rhombohedral zinc silicon nitride (ZnSiN2) (R3m) by PBEsol on HSE06 bands+SOC => hole drift mobility μp (⊥ c, T = 300 K) 69.33 cm2/V·s, mean in-plane hole mobility at room temperature (plane of strain) 69.33 cm2/V·s
tetragonal HfN2Zr (P4/mmm) by DFT-PBEsol (remark: without LO-TO splitting) => highest optical phonon frequency at Γ 519 cm⁻¹
akimotoite (magnesium metasilicate), under an applied pressure of 6 GPa by PET-OMAD-S (machine-learned potential) (remark: without LO-TO splitting) => highest optical phonon frequency at Γ 803 cm⁻¹; vs measured: MgSiO3 (R-3) at ambient pressure: highest zone-centre phonon 802 cm⁻¹ (powder, 293 K, Raman spectroscopy)
antifluorite rubidium oxide by DFT-PBEsol => bulk modulus B0 27 GPa
tetragonal AlAs3B2 (I-4m2) by PET-OMAD-S (machine-learned potential) => bulk modulus B0 105 GPa
tetragonal N2Rb (I4/mmm) by revPBE (remark: doubtful: it includes the strain energy of another functional's geometry) => heat of formation 0.0 eV per atom
fluorite-type cobalt disilicide (Fm-3m), under an applied pressure of 5 GPa by GFN1-xTB (tight binding) (remark: without LO-TO splitting) => highest optical phonon frequency at Γ 361 cm⁻¹
hexagonal CN2Nb2V (P-6m2) by DFT (r2SCAN) => V/N 10 A^3/atom
B1 cadmium oxide, under an applied pressure of 8 GPa by DFT (r2SCAN) => cell parameter a 4.631 Å, volumetric mass density 8.587 g/cm³, average nearest-neighbour interatomic distance 2.316 Å, minimum first-shell coordination distance d_min of Cd 2.316 Å, distance from Cd to its farthest first-shell neighbor 2.316 Å, (V − V0)/V0 -4.694 %; vs measured: CdO (rock salt, Fm-3m) at ambient pressure: a = 4.695 Å (X-ray diffraction); CdO (rock-salt, Fm-3m) at ambient pressure: density 8.15 g/cm³
fluorite cadmium fluoride (Fm-3m), under uniaxial strain of -2% in the [001] direction by PET-MAD-S 1.6 (machine-learned potential) => orientation-averaged phonon thermal conductivity at room temperature 5.064 W m⁻¹ K⁻¹, lattice thermal conductivity perpendicular to the c axis at room temperature 4.983 W m⁻¹ K⁻¹, lattice contribution to the c-axis thermal conductivity at room temperature 5.228 W m⁻¹ K⁻¹, lattice thermal conductivity (κxx + κyy + κzz)/3 at room temperature with one isotope per element 5.083 W m⁻¹ K⁻¹; vs measured: unstrained CdF2 (Fm-3m): thermal conductivity 4.3 W/(m K) (300 K), thermal conductivity 4.4 W/(m K) (300 K, steady-state longitudinal heat flow)
rock-salt tin selenide by DFT (LDA) => longitudinal wave speed cL in a polycrystal 4.019 km s⁻¹, polycrystalline shear wave velocity 2.247 km s⁻¹, Debye temperature ΘD from the average sound velocity 252.2 K; vs measured: SnSe (Pnma): longitudinal speed of sound 2730 m/s (ultrasonic pulse echo), transverse speed of sound 1250 m/s (ultrasonic pulse echo), Debye temperature 141 K (from elastic constants, ultrasonic pulse echo)
rhombohedral LiSe2Y (R-3m) by r²SCAN+rVV10 => hole effective mass (harmonic mean over directions) 0.675 mₑ
GaAlN2 (P3m1) by GLLB-SC => electron effective mass 0.25 mₑ
cubic CsK2P (Fm-3m) by PBE0@PBE => calculated electronic band gap 2.5 eV
Pt2Ge3 (P-3m1) by DFT (LDA) => V/N 17 A^3/atom
Y2ScInN4 (P4mm) by DFT (r2SCAN) => electron effective mass 0.29 mₑ
rock-salt LiCl (Fm-3m) by GW (G₀W₀@LDA) => calculated electronic band gap 9.2 eV; vs measured: band gap 9.5 eV (NaCl structure, approximate value)
c-boron nitride, biaxially strained by -1.5% in the (001) plane by DFT (r2SCAN) => V/N 6 A^3/atom; vs measured: unstrained BN (F-43m): volume 5.91 Å³/atom (diffraction)
bcc molybdenum, biaxially strained by -1.6% in the (001) plane by spline MEAM (force field) => V/N 16 A^3/atom; vs measured: unstrained Mo (Im-3m): volume 15.57 Å³/atom (diffraction)
cubic Ag3Se4V (I-43m) by DFT-PBEsol (remark: without LO-TO splitting) => highest optical phonon frequency at Γ 262 cm⁻¹
D022 titanium trialuminide (I4/mmm), under uniaxial strain of +0.8% in the [001] direction by DFT (LDA) => V/N 15 A^3/atom
zinc-blende ZnS by PET-OMAD-S (machine-learned potential) => V/N 19 A^3/atom; vs measured: volume 19.78 Å³/atom (diffraction)
Ga2AlP3 (I-4m2) by HSE06@PBE => calculated electronic band gap 2.3 eV
rock-salt SrSe (Fm-3m), -1.6% uniaxial strain along [110] by r²SCAN+D3(BJ) (remark: doubtful) => electron effective mass 0.39 mₑ